First-principles data

CoCu (P-6m2), (11-20) surface, 6.2 Å film; vdW-DF-cx; net moment 0.87 μB/atom
PtCo2Si6 (001) surface (Immm), 17.3 Å thick film; vdW-DF-cx; density of states within about 0.2 eV of the Fermi level 0.383 states/eV per atom
ZrRuSi2 (010) surface (Pmc21), 7.1 Å thick film; r²SCAN (remark: doubtful: it includes the strain energy of another functional's geometry); surface energy 2.60 J/m2
In9Al2GaAs12 (Cm); GGA-PBE; energy of mixing from In3AlAs4 and In3GaAs4 in the R3m structure 0.567 meV/atom
ZrTiN2 (C2/m), neutral point defect V_Ti (site 2 of 2), relative to the pure elements, supercell of 24 atoms; GGA-PBEsol; defect formation energy 3.45 eV
A15 V3Ir, point defect Ni_Ir, 25% Ni doping; LDA; density of states within about 0.4 eV of the Fermi level 0.963 states/eV per atom
MgZnO2 (Cm), (010) surface, 8.1 Å film; LDA; ionization energy 5.93 eV
GeCSi10 (Cm); PET-OMat-S (machine-learned potential); volume 18.7 Å³/atom
YScInN3 (010) surface (Imm2), 9.5 Å thick film; GGA-PBEsol (remark: doubtful: it includes the strain energy of another functional's geometry); surface energy 1.13 J/m2
Ru2GaP (100) surface (P21), 4.7 Å thick film; GGA-PBEsol; mean distance to the nearest neighbour 2.368 Å; distance between the film's outermost nuclei 3.826 Å; shortest distance between two atoms 2.283 Å
ScInGa2O6 (10-10) surface (P-3m1), 5.7 Å thick film; GGA-PBE; electron affinity 4.62 eV
AuCu3OS (R3m); GGA-PBE; calculated widest gap near the Fermi level 1.139 eV; calculated gap between filled and empty levels 1.139 eV
rock-salt YN (Fm-3m); PET-OMat-S (machine-learned potential); volume 14.7 Å³/atom; vs measured: volume = 14.65 Å³/atom (diffraction)
HfRu, film with its surfaces parallel to the (110) planes, approximately 11 Å thick; GGA-PBEsol; work function 4.44 eV
WO3 (Pm-3m); GGA-PBEsol; shear modulus (Hill average) 131.8 GPa; Young's modulus (Hill average) 335.8 GPa; elastic constant C11 650.1 GPa; elastic constant C12 45.97 GPa; elastic constant C44 69.86 GPa; Poisson's ratio (Hill average) 0.274
Zr2NbMoC4 (010) surface (C2/m), 8.0 Å thick film; r²SCAN; density of states within about 0.2 eV of the Fermi level 0.362 states/eV per atom
ThPdSn (F-43m), point defect Zr_Th, 1 of 8 replaced; LDA; calculated widest gap near the Fermi level 0.323 eV; calculated gap between filled and empty levels 0.323 eV
fcc Ti (001) surface, 6.2 Å thick film; GGA-PBE; work function 3.95 eV; vs measured: Ti (P63/mmc): work function = 4.33 eV (clean surface in vacuum)
NiAl3 (010) surface (C2/m), 4.2 Å thick film; r²SCAN; work function 4.53 eV
Mg7ZnO8 (Cmmm), point defect N_O (site 2 of 4), 1 of 16 replaced; GGA-PBE; calculated widest gap near the Fermi level 3.259 eV; calculated gap between filled and empty levels 0.109 eV
Tl2Ti2AsPSe10 (Cm), nanosheet, N = 2 layers; r2SCAN+rVV10; ionization energy 5.90 eV
3R-WS2, nanosheet, N = 3 layers; r2SCAN+D3(BJ) (remark: doubtful); ionization energy 5.28 eV; vs measured: WS2 (R3m): ionisation energy = 5.74 eV (film, 1 layer)
Pd2GeSi (100) surface (Pmn21), 5.2 Å thick film; GGA-PBE; surface energy 1.09 J/m2
Ag2SiTeO6 (R3), point defect Ge_Si, 1 of 4 replaced; LDA; lattice constant a 5.000 Å; lattice constant c 16.55 Å; mean distance from the doped site to its 6 nearest neighbours 1.902 Å; change in volume per atom 1.075 %
Cs2Pb2Br5Cl (I4/mmm); PET-MAD-S 1.6+D3(BJ) (machine-learned potential); energy of formation -1.68 eV/atom
In2NP (R3m), S substituting for N, 1 in 7; PET-MAD-S 1.6 (machine-learned potential); substitution energy -2.09 eV
Ga2Se2S (P1), point defect As_Se (site 1 of 4), 25% As doping; GGA-PBE; lattice constant a 6.699 Å; lattice constant b 6.571 Å; lattice constant c 6.649 Å; mean distance from the doped site to its 3 nearest neighbours 2.488 Å; change in volume per atom -2.424 %
α-GeSe, nanosheet, N = 4 layers; r²SCAN; electron affinity 3.71 eV; vs measured: GeSe (Pnma): electron affinity = 4.27 eV (ionisation energy less the band gap)
wurtzite ZnO (10-10) surface (P63mc), 11.2 Å thick film; HSE06@PBE; electron affinity 4.69 eV; vs measured: electron affinity = 4.6 eV (single crystal, (10-10) face, sputtered and annealed, extrapolated to time zero after annealing, ARUPS)
MgFe2O3, (001) film, about 13 Å thick, with Mn for the outermost Fe; PBE+D2; net moment 0.78 μB/atom
Sb2S3 (Pnma); r2SCAN+rVV10; calculated widest gap near the Fermi level 1.315 eV; calculated gap between filled and empty levels 1.315 eV; vs measured: band gap = 1.7 eV (orthorhombic stibnite, single crystal, optical absorption)
CsCl-type LiHg; r²SCAN; lattice constant a 3.294 Å; vs measured: a = 3.294 Å (CsCl type (B2), at 50.9 at.% Li)